TiTaCo<sub>2</sub>Al<sub>4</sub> (P4mm, no. 99) by PBEsol -> density of electronic states g(E) within roughly 0.4 eV on either side of the Fermi level 0.700 states/eV per atom
Ti<sub>6</sub>Pt<sub>7</sub>Al<sub>16</sub> (Fm-3m, no. 225), Ga<sub>Al</sub> center (13-fold site), 1/16 substitution by HSE06 -> substitutional energy 0.59 eV
ordered Ta<sub>0.5</sub>Nb<sub>0.5</sub>Mo (Cmm2, no. 35), (010) surface plane, thickness t = 6.9 Å by HSE12 (remark: doubtful: it includes the strain energy of another functional's geometry) -> surface energy per unit area 3.01 J m⁻²
Ba<sub>3</sub>MnNb<sub>2</sub>O<sub>9</sub> (barium manganese niobate) (P-3m1, no. 164) by sX-LDA -> computed widest gap in the density of states around E<sub>F</sub> 3.605 eV, computed occupied-unoccupied gap 3.605 eV, highest spin magnetic moment among all atomic sites 4.678 Bohr magnetons; vs lab value: ordered moment = 4.91 μB (for Mn, 1.5 K, neutron powder diffraction)
B2 RhGa, neutral V<sub>Ga</sub> center, 32-atom simulation cell by PBEsol -> density of electronic states g(E) within roughly 0.4 eV on either side of the Fermi level 0.250 states/eV per atom
La<sub>2</sub>Pd<sub>4</sub>AuSb<sub>3</sub> (C222, no. 21), Bi<sub>Sb</sub> center (4-fold site), 1/9 substitution by PET-MAD-S 1.6 (machine-learned potential) -> substitutional energy 0.55 eV
TaPt (P4/nmm, no. 129) by SCAN+rVV10 (remark: doubtful: it includes the strain energy of another functional's geometry) -> formation energy -0.75 eV atom⁻¹
Hf<sub>2</sub>Mn<sub>3</sub>Ga (R-3m, no. 166) by r2SCAN+SOC -> density of electronic states g(E) within roughly 0.4 eV on either side of the Fermi level 0.930 states/eV per atom
PrTlTe<sub>2</sub> (R-3m, no. 166) by HISS -> magnetic moment 0.52 Bohr magnetons per atom
Fe<sub>6</sub>GaSi (P4/mmm, no. 123), In<sub>Ga</sub> center, 1/4 substitution by r²SCAN -> density of electronic states g(E) within roughly 0.4 eV on either side of the Fermi level 0.729 states/eV per atom, spin polarization ratio near the Fermi energy -44.75 %, net spin magnetic moment per cell 54.18 Bohr magnetons, highest spin magnetic moment among all atomic sites 2.616 Bohr magnetons
Ba<sub>2</sub>AuAg<sub>3</sub>Sn<sub>4</sub> (P-4m2, no. 115), neutral V<sub>Ag</sub> center (5-fold site), 30-atom simulation cell by HSE06 -> density of electronic states g(E) within roughly 0.4 eV on either side of the Fermi level 0.427 states/eV per atom
VWIr2 (P4/mmm), neutral H interstitial, 32-atom cell, from the pure elements by SevenNet-0 (machine-learned potential) -> ΔE<sub>f</sub> 0.06 eV
Be4Zn3CdS2Te6 (Fmm2) by PBEsol -> conduction-band effective mass 0.26 mₑ
BaRh<sub>2</sub>In<sub>9</sub> (P6/mmm, no. 191), Ag<sub>Rh</sub> center, 1/4 substitution by MS-B86bl (remark: doubtful: it includes the strain energy of another functional's geometry) -> substitutional energy 1.93 eV
SrGa2Al (Pnma), Sn substituting for Al, 1 in 8 by rev-vdW-DF2 -> density of electronic states g(E) within roughly 0.4 eV on either side of the Fermi level 0.297 states/eV per atom
TaMo<sub>3</sub>S<sub>4</sub>Se<sub>4</sub> (P1, no. 1), P<sub>Se</sub> center (site 3 of 4), 1/8 substitution by BEEF-vdW -> density of electronic states g(E) within roughly 0.4 eV on either side of the Fermi level 0.411 states/eV per atom